{"formula": "Ti2Ag3", "sg": "P4/nmm, #129", "xc": "GGA-PBEsol", "net magnetic moment [μB/atom]": 0.10}
{"formula": "RbNiInCl6", "sg": "P312, #149", "xc": "GGA-PBEsol", "net magnetic moment [μB/atom]": 0.22}
{"formula": "Co2Cu5", "sg": "Immm, #71", "case": "(100) face, 6.1 Å slab", "xc": "MS0", "net magnetic moment [μB/atom]": 0.55}
{"formula": "NbCrS5", "sg": "P21/m, #11", "case": "two-dimensional (2D) nanosheet, number of layers: 1", "xc": "HSE", "net magnetic moment [μB/atom]": 0.40}
{"formula": "CaIr2O6", "sg": "P-31m, #162", "case": "(11-20) face, 10.5 Å slab", "xc": "LDA", "net magnetic moment [μB/atom]": 0.14}
{"formula": "VCr2Pt8", "sg": "Immm, #71", "case": "(001) face, 5.8 Å slab", "xc": "r²SCAN", "net magnetic moment [μB/atom]": 0.75}
{"formula": "Sc5MnCu4", "sg": "P4/mmm, #123", "xc": "EV93", "net magnetic moment [μB/atom]": 0.15}
{"formula": "Nb8Mn5Fe3", "sg": "Pm-3m, #221", "xc": "r²SCAN", "net magnetic moment [μB/atom]": 0.22}
{"formula": "Fe4Ni", "case": "slab cut parallel to the (10-11) plane, around 8 Å thick, {733} surface in the parent cubic setting", "xc": "GAM", "net magnetic moment [μB/atom]": 2.40}
{"formula": "CsReF6", "sg": "R-3, #148", "xc": "r²SCAN", "net magnetic moment [μB/atom]": 0.25}
{"formula": "FeRh2Ge", "sg": "I4/mmm, #139", "case": "(100) face, 7.9 Å slab", "xc": "GGA-PBEsol", "net magnetic moment [μB/atom]": 0.93}
{"formula": "RuNi", "sg": "P3m1", "case": "(11-20) surface, 3.9 Å film", "xc": "GGA-PBEsol", "net magnetic moment [μB/atom]": 0.37}
{"formula": "Ni2Fe2CoPd2", "sg": "Pm, #6", "xc": "r²SCAN", "net magnetic moment [μB/atom]": 1.41}
{"formula": "Fe5Co4Ni", "sg": "P4/m, #83", "xc": "r²SCAN", "net magnetic moment [μB/atom]": 2.33, "experiment": "Fe5Co4Ni (alloy, Im-3m): saturation moment per atom = 2.126 μB (300 K, VSM saturation at room temperature)"}
{"formula": "CoPd3", "sg": "I4/mmm, #139", "case": "(100) face, 3.8 Å slab", "xc": "r²SCAN", "net magnetic moment [μB/atom]": 0.81}
{"formula": "NiCu", "sg": "Pnma, #62", "case": "(100) face, 10.5 Å slab", "xc": "vdW-DF2", "remark": "doubtful", "net magnetic moment [μB/atom]": 0.11}
{"formula": "MoIr3Co2", "sg": "P-1, #2", "xc": "GGA-PBEsol", "net magnetic moment [μB/atom]": 0.32}
{"formula": "SrCaIrGaO6", "sg": "Cm", "xc": "GGA-PBEsol", "net magnetic moment [μB/atom]": 0.17}
{"formula": "CoAg2Cu", "sg": "R3m, #160", "case": "(11-20) face, 4.1 Å slab", "xc": "GGA-PBEsol", "net magnetic moment [μB/atom]": 0.45}
{"formula": "MnAu2Ag", "sg": "I-4m2", "case": "(100) surface, 8.0 Å film", "xc": "HSE", "net magnetic moment [μB/atom]": 1.18}
{"formula": "Mn3Co3Si2", "sg": "R3m, #160", "case": "(11-20) face, 3.9 Å slab", "xc": "HSE03", "net magnetic moment [μB/atom]": 2.21}
{"formula": "LiFePb2O6", "sg": "C2/c", "case": "(010) surface, 7.9 Å film", "xc": "GGA-PBEsol", "remark": "not the ground state", "net magnetic moment [μB/atom]": 0.34}
{"formula": "TiVRuSn", "sg": "F-43m, #216", "case": "(110) face, 6.7 Å slab", "xc": "r²SCAN+D3(BJ)", "net magnetic moment [μB/atom]": 0.75}
{"formula": "Ti2Co3Al2", "sg": "R3m, #160", "case": "(11-20) face, 4.1 Å slab", "xc": "r²SCAN", "remark": "doubtful", "net magnetic moment [μB/atom]": 0.41}